crystal; space group; system; theory; calculated minimum direct band gap [eV]; measured
hexagonal Al2O3; P63/mmc, No. 194; at a pressure of 8 GPa; DFT (PBEsol); 4.545; Al2O3 (α, R-3c) at ambient pressure: band gap = 8.7 eV (single crystal)
baddeleyite-type TiO2; P21/c; +3% shear strain between [100] and [010]; mBEEF; 2.881; unstrained TiO2 (anatase, I41/amd): smallest direct gap = 3.98 eV (experiment quoted from earlier work)
AgIn2AsS2; I-4m2; at 2 GPa; PBE0; 1.518; -
rhombohedral BaTa2As2O11; R-3m, No. 166; -; CAM-B3LYP; 7.599; -
CsIn4Cl5; I4/m; -; hybrid DFT (HSE06); 2.984; -
alpha-SrSiO3; C2/c; +3.6% biaxial strain in the (001) plane, other dimensions held; hybrid DFT (HSE06); 6.168; -
Pb4STe3; C2/m; -; sX-LDA; 0.871; -
rhombohedral BaSrHf2O6; R3, No. 146; shear strain of +2.25% between the [0001] and [11-20] directions; BLYP; 4.801; -